Calculated properties

With DFT-r2SCAN, we obtain for the Mo-Ru compound MoRu₉ (P6̄m2) (-1.5% biaxial strain in (0001), no Poisson relaxation) an average nearest-neighbor distance of 2.630 Å, a distance from ruthenium to the closest atom in its first coordination shell of 2.618 Å and a maximum first-shell bond length around ruthenium of 2.713 Å.

With DFT-PBE, we obtain for the Co-Ru compound CoRu (R3̄m) (remark: not the ground state; doubtful) a near-E_F spin polarization of -4.60 % and a maximum site-projected spin moment of 0.866 μ_B.

With r2SCAN+rVV10, we obtain for cubic antiperovskite Ca₃GeO a formation enthalpy of -1.77 eV per atom.

Calculations on ordered Si₀.₅Ge₀.₅ (P6₃mc) with Tersoff (force field) yield a V/N of 21.3 Å^3/atom.

With DFT-PBEsol, we obtain for OII-HfO₂ (+2% biaxial strain in (010), no Poisson relaxation) a theoretical VBM–CBM gap of 3.20 eV. In experiments on unstrained HfO2 (phase not stated), the band gap is 5.8 eV (approximate value).

With PET-MAD-S 1.6+D3(BJ) (machine-learned potential), we obtain for HfSi₅N₈ (Pm) (+3.6% equibiaxial strain in (001)) a ΔE vs. the undeformed cell of 31.21 meV/atom and an average in-plane stress (tensile positive) of 11.84 GPa.

Calculations on InGaPSb (P2221) (on the lattice of InGaAsSb) with DFT-PBE (remark: without LO-TO splitting) yield a highest-frequency Γ mode without LO–TO splitting of 265 cm⁻¹.

With PET-MAD-S 1.6 (machine-learned potential), we obtain for Ga₂Al₃P₄As (R3m) a formation enthalpy of -0.62 eV per atom.

Calculations on MgCd₂ZnO₄ (magnesium cadmium zinc oxide) (R3m) with SevenNet-0 (machine-learned potential) yield a V/N of 14.6 Å^3/atom.

With DFT (LDA), we obtain for Li₂CrSe₂ (lithium chromium selenide) (P4̄m2) a formation enthalpy of -0.67 eV per atom.

With DFT-PBE, we obtain for Ru₃RhN (ruthenium rhodium nitride) (Pm3̄m) a softest optical mode frequency at q = 0 (negative if unstable) of -185.7 cm⁻¹.

With PW91, we obtain for InBP2 (P-4m2) a theoretical VBM–CBM gap of 0.21 eV.

Calculations on pyrite-type CuSe₂ with MACE-MPA-0 (machine-learned potential) yield a V/N of 19.7 Å^3/atom. Measurements on CuSe2 (Pnnm) find a volume of 19.43 Å³/atom (diffraction).

With DFT-PBEsol, we obtain for a sheet of WTe2 an a-axis lattice constant of 3.429 Å, a cell length b of 6.240 Å, an average nearest-neighbor distance of 2.728 Å and a thickness d from the bottommost to the topmost atom of 4.157 Å.

With DFT-PBEsol, we obtain for TiTaC₂ (titanium tantalum carbide) (P4/mmm) a V/N of 10.5 Å^3/atom.

Calculations on TaMo₃N₄ (tantalum molybdenum nitride) (P2/m) ([001] axis strained uniaxially by +2.25%) with revTPSS yield a D(E) averaged from about 0.2 eV below to about 0.2 eV above E_F of 0.501 states/eV per atom.

Calculations on ordered In₀.₅Al₀.₅P (P4̄m2) with DFT-PBE yield a softest optical mode frequency at q = 0 (negative if unstable) of 99.67 cm⁻¹.

With DFT-r2SCAN, we obtain for BaMnSb₂ (barium manganese antimonide) (I4/mmm) an a-axis lattice constant of 4.477 Å, a cell parameter along the c axis of 24.75 Å, a density of 5.835 g/cc, an average nearest-neighbor distance of 3.070 Å, a distance from manganese to the closest atom in its first coordination shell of 2.769 Å and a maximum first-shell bond length around manganese of 2.769 Å. When it is measured, a = 4.53, c = 24.34 Å (D023).

Calculations on the La-Al compound LaAl₆ (Pm3̄m) with DFT-r2SCAN (remark: without LO-TO splitting) yield a highest-frequency Γ mode without LO–TO splitting of 593 cm⁻¹.

Calculations on WSnS₄ (tungsten tin sulfide) (Imma) with MACE-MPA-0 (machine-learned potential) (remark: without LO-TO splitting) yield a highest-frequency Γ mode without LO–TO splitting of 311 cm⁻¹.

With DFT-PBEsol, we obtain for CaFe₄Sb₁₂ skutterudite a formation enthalpy of -0.22 eV per atom.

Calculations on PbLaScO₄ (lead lanthanum scandium oxide) (I4mm) with DFT-PBE yield a V/N of 15.1 Å^3/atom.

With HSE06@PBE, we obtain for NaAuBr₂ (sodium gold bromide) (R3̄m) (under 1 GPa pressure) a theoretical VBM–CBM gap of 1.91 eV.

Calculations on magnesite (MgCO₃) (R3̄c) with PBEsol+D3 yield a theoretical VBM–CBM gap of 4.99 eV.

With PBE+U, we obtain for V8TlO13 (P1) a formation enthalpy of -2.38 eV per atom.

With DFT-PBE, we obtain for KCrSe2 (R-3m) (+1% biaxial strain in the (0001) plane) a lattice strain Δd/d_0 of the (0001) planes of -0.671 %.

Calculations on MgZnCu (Imma) (+3.6% uniaxial strain along [100], other dimensions held) with SevenNet-l3i5 (machine-learned potential) yield a ΔE vs. the undeformed cell of 6.865 meV/atom and a σ_uniaxial (tensile > 0) of 3.776 GPa.

With AM05, we obtain for PbTa₄C₄Sn (P3m1) (in the unit cell of GeTa₄C₄Sn) a D(E) averaged from about 0.2 eV below to about 0.2 eV above E_F of 0.217 states/eV per atom.

With DFT-PBEsol, we obtain for high-temperature clinoenstatite (MgSiO₃) (C2/c) ([010] axis strained uniaxially by -1%) an a-axis lattice constant of 10.12 Å, a cell length b of 8.641 Å, a cell parameter along the c axis of 5.334 Å, a density of 3.094 g/cc, an average nearest-neighbor distance of 1.702 Å and a distance from magnesium to the closest atom in its first coordination shell of 1.999 Å. Measurements on unstrained MgSiO3 (enstatite, Pbca) find a density of 3.19 g/cm³ (initial density before shock).

Calculations on rock-salt NbC (+2.25% equibiaxial strain in (001)) with MEAM (force field) yield a ΔE vs. the undeformed cell of 20.01 meV/atom and an average in-plane stress (tensile positive) of 11.46 GPa.

Calculations on Li2MgPb (Fm-3m) (on the lattice of Li2CdPb) with DFT-r2SCAN yield a theoretical VBM–CBM gap of 0.00 eV.

With DFT-PBE, we obtain for 1H-CaAlSi a softest optical mode frequency at q = 0 (negative if unstable) of 100.9 cm⁻¹.